DFT results

Au2ScInS4 [P2221]; MGGAC; calculated min. direct gap: 1.720 eV
double perovskite TaLa₂LiO₆, +3.6% shear strain between [100] and [010]; DD-RSH-CAM; calculated min. direct gap: 6.962 eV
FrAg2CuSe2 [C2/m]; DD-RSH-CAM; calculated min. direct gap: 3.880 eV
C₈H₆N₂O₂Se₄ [No. 2]; HSE06+D3(BJ); calculated min. direct gap: 1.391 eV; m_h* (harmonic average over directions): 0.530 m₀
In2Sb4O8BrCl [I4/mmm]; GW (G0W0@HSE06); calculated min. direct gap: 2.980 eV
N3Cl [Cmc21], at 2 GPa; rev-vdW-DF2; calculated min. direct gap: 1.867 eV
Föppl-structure lithium peroxide, +1.5% uniaxial strain along [1-100]; HSE06; calculated min. direct gap: 4.631 eV; median ħω of optical transitions: 12.79 eV; E(ε) − E(0): 0.690 meV/atom; uniaxial stress σ (positive in tension): 2.224 GPa; vs lab value: unstrained LiO (P63/mmc): optical gap = 3.0 eV (powder, 295 K, UV/Vis diffuse reflectance)
barium aluminum zirconium oxide BaAl₂ZrO₆ [No. 148]; HSE06; calculated min. direct gap: 5.611 eV; median ħω of optical transitions: 11.73 eV